{"compound": "Na3ClI2", "space_group": "P-3m1", "method": "HSE06", "computed widest gap near the Fermi level [eV]": 4.340, "computed gap between filled and empty levels [eV]": 4.340}
{"compound": "orthorhombic ordered Mg0.4Zn0.6O", "space_group": "Imm2, No. 44", "method": "HSE06", "computed widest gap near the Fermi level [eV]": 3.127, "computed gap between filled and empty levels [eV]": 3.127, "experimental value": "Mg0.4Zn0.6O (alloy, wurtzite, P63mc): optical gap 4.35 eV (film, 298 K, approximate, excitonic absorption edge, barrier layers, optical transmittance)"}
{"compound": "zinc-blende Si0.5Ge0.5", "method": "rev-vdW-DF2", "computed widest gap near the Fermi level [eV]": 0.532, "computed gap between filled and empty levels [eV]": 0.532, "experimental value": "Si0.5Ge0.5 (alloy, amorphous): optical gap 1.43 eV (film, hydrogenated a-Si,Ge:H, about 50 at.% Ge, magnetron sputtered, Tauc plot)"}
{"compound": "C", "system": "N_C in a sheet, 1 out of 32", "method": "GGA-PBEsol", "computed widest gap near the Fermi level [eV]": 0.205}
{"compound": "Y2GaAlN4", "space_group": "P2/m", "system": "Pb substituting for Ga, 1 in 4", "method": "r²SCAN", "computed widest gap near the Fermi level [eV]": 1.404, "computed gap between filled and empty levels [eV]": 0.000}
{"compound": "Pb7S5Te2", "space_group": "P-1", "system": "Sb substituting for Pb (next to 5 S and 1 Te), 1 in 14", "method": "GGA-PBEsol", "computed widest gap near the Fermi level [eV]": 0.257, "computed gap between filled and empty levels [eV]": 0.000}
{"compound": "trigonal ordered Mg0.5Zn0.5O", "space_group": "P3m1, No. 156", "system": "Al_Zn, 1 out of 9", "method": "vdW-DF-cx", "computed widest gap near the Fermi level [eV]": 1.790, "computed gap between filled and empty levels [eV]": 0.000, "experimental value": "Mg0.5Zn0.5O (alloy, P63mc): band gap 4.5 eV (film)"}
{"compound": "monoclinic ordered Hf0.5Zr0.5S2", "space_group": "P2/m, No. 10", "system": "Sb_Hf, 1 out of 4", "method": "r²SCAN+D3(BJ)", "computed widest gap near the Fermi level [eV]": 0.899, "computed gap between filled and empty levels [eV]": 0.000}